Simulation summary

Formula & Symmetry & measured & Method & Remark & Result \\
\hline
KYbSiS4 & P21 & KYbSiS4 (monoclinic): band gap 2.34 eV (single crystal) & LAK & - & computed E$_{gap}$ 0.29 eV \\
1T-ZrS$_2$ & #164 & highest zone-centre phonon 335 cm⁻¹ (Raman at room temperature) & r²SCANh & without LO-TO splitting & maximum zone-center phonon frequency (no LO-TO splitting) 334 cm⁻¹ \\
SeCl$_4$ & #15 & - & BEEF-vdW & - & lattice parameter a 17.150 Å; lattice parameter b 10.312 Å; lattice parameter c 15.433 Å; β 116.87 deg \\
Cs$_3$Cu$_2$I$_5$ & #62 & a = 10.147, b = 11.675, c = 14.386 Å (diffraction, on the paper's own axes) & rVV10 & - & lattice parameter a 10.149 Å; lattice parameter b 11.629 Å; lattice parameter c 14.182 Å \\